Compound; Space group; Case; Functional; Remark; Result; experiment
gallium arsenide; -; +3% uniaxial strain along [110], other dimensions held; RPBE; without LO-TO splitting; ω_max(Γ) 244 cm-1; unstrained GaAs (F-43m): highest zone-centre phonon = 269 cm⁻¹ (far-infrared ellipsometry)
VZrHfN3; P3m1; -; DFT-PBEsol; doubtful; E_form -1.7 eV atom⁻¹; -
Sn2ZnO3; -; 2D form; DFT-PBE; -; harmonic average of the effective mass of holes over crystal directions 4.925 m0; -
Pb2SeTe; R-3m; at 2 GPa; GFN1-xTB (tight binding); without LO-TO splitting; ω_max(Γ) 171 cm-1; -
rock salt magnesium selenide; Fm-3m; +1.2% biaxial strain in the (111) plane; HSE06@PBE; -; computed band gap E_g 2.6 eV; unstrained MgSe (zincblende, F-43m): band gap = 4.0 eV
GeSiO4; P21; +1.5% uniaxial strain along [100], other dimensions held; DFT-r2SCAN; -; "avg. NN distance r_NN 1.632 angstrom; min. Ge–1NN distance 1.719 angstrom; distance from Ge to its farthest first-shell neighbor 1.738 angstrom"; -
Si4CGe3; Amm2; -0.5% uniaxial strain along [010]; DFT-PBEsol; -; "D(E) averaged from about 0.2 eV below to about 0.2 eV above E_F 0.123 states/eV per atom; E_strain 0.205 meV/atom; uniaxial stress (+ tensile, − compressive) -0.762 GPa"; -
Si2GeO6; C222; -; DFT-PBEsol; doubtful; harmonic average of the effective mass of holes over crystal directions 2.779 m0; -